Computed values

PET-MAD-S 1.6 (machine-learned potential) predicts that AlInPAs (#25) (under uniaxial strain of +0.75% in the [001] direction) has an atomic volume of 24 A^3/atom. r²SCAN predicts that AuIr$_3$ (#166) (+1% (0001) biaxial strain) has an atomic volume of 15 A^3/atom. HSE gives BiAlO3 (P4mm) an atomic volume of 12 A^3/atom. r2SCAN+SOC gives AlInAg$_2$Pd$_2$Zr$_2$ (#115) an atomic volume of 18 A^3/atom. GGA-PBEsol gives CdMgK$_2$As$_2$ (#115) an atomic volume of 27 A^3/atom. MACE-MPA-0+D3(BJ) (machine-learned potential) gives Al$_7$As$_2$Sb$_5$ (#160) an atomic volume of 27 A^3/atom. SCAN+rVV10 predicts that Au2AgGa (P4/mmm) has an atomic volume of 17 A^3/atom. r2SCAN+SOC predicts that Pd$_2$V (#71) (under uniaxial strain of -2.4% in the [001] direction) has an atomic volume of 14 A^3/atom. Measurements on unstrained Pd2V (Immm) find a volume of 14.18 Å³/atom (diffraction). PET-OMat-S (machine-learned potential) predicts that Mo$_7$Ti (#123) has an atomic volume of 16 A^3/atom. PET-OMat-S (machine-learned potential) gives AlNiWTi (#216) an atomic volume of 14 A^3/atom. SevenNet-l3i5+D3(BJ) (machine-learned potential) gives ZnBeS$_2$ (#31) an atomic volume of 16 A^3/atom. rVV10 predicts that GeTe (P3m1) has an atomic volume of 32 A^3/atom. In experiments on GeTe (Fm-3m), the volume is 26.81 Å³/atom (diffraction). PET-OMAD-S+D3(BJ) (machine-learned potential) gives Al$_2$Ga$_5$P$_3$Sb$_4$ (#160) (1.5 GPa) an atomic volume of 23 A^3/atom. r2SCAN+D3(BJ)-ATM gives Al$_4$GeHfO$_{10}$ (#38) (2.5 GPa) an atomic volume of 10 A^3/atom. r²SCAN gives ZnPdSr (#187) an atomic volume of 24 A^3/atom. r2SCAN+SOC predicts that InTlSr$_2$Br$_5$Cl (#1) has an atomic volume of 38 A^3/atom. MACE-MPA-0 (machine-learned potential) predicts that Co$_2$CaSiSb (#107) (+2.4% (001) biaxial strain) has an atomic volume of 17 A^3/atom. LDA gives MgSc2Pd3 (P4/mmm) an atomic volume of 16 A^3/atom. LDA gives CaLaSe2 (P4/mmm) an atomic volume of 26 A^3/atom. LAK gives Al$_3$GaN$_3$P (#38) (10 GPa) an atomic volume of 12 A^3/atom. r²SCAN predicts that Mn3CdTe4 (P-43m) (remark: not the ground state) has an atomic volume of 33 A^3/atom. PET-OMat-S (machine-learned potential) gives MoN2 (P63/mmc) an atomic volume of 10 A^3/atom. AM05 predicts that Cu$_2$Ti$_2$Si$_2$AsP (#99) has an atomic volume of 14 A^3/atom. HSE predicts that TiHf$_2$GeC$_4$ (#156) has an atomic volume of 14 A^3/atom. optPBE-vdW gives Hf$_2$N (#164) an atomic volume of 16 A^3/atom. HSE predicts that Rh$_3$YP (#107) has an atomic volume of 16 A^3/atom. GGA-PBEsol gives GaBa$_3$O$_4$F (#140) an atomic volume of 17 A^3/atom. r2SCAN+D3(BJ) predicts that Zn$_3$Ti$_4$ (#191) has an atomic volume of 15 A^3/atom. HSE06+D3(BJ) predicts that CdHg3O4 (Pm) (+1% biaxial strain in the (010) plane) has an atomic volume of 15 A^3/atom. LDA gives AlZnAgSe$_3$ (#8) an atomic volume of 23 A^3/atom. r²SCAN gives Ag$_2$BaGeSSe$_3$ (#1) (under uniaxial strain of +2% in the [100] direction) an atomic volume of 27 A^3/atom. GGA-PBEsol gives SrBaNa$_2$As$_2$ (#115) an atomic volume of 32 A^3/atom.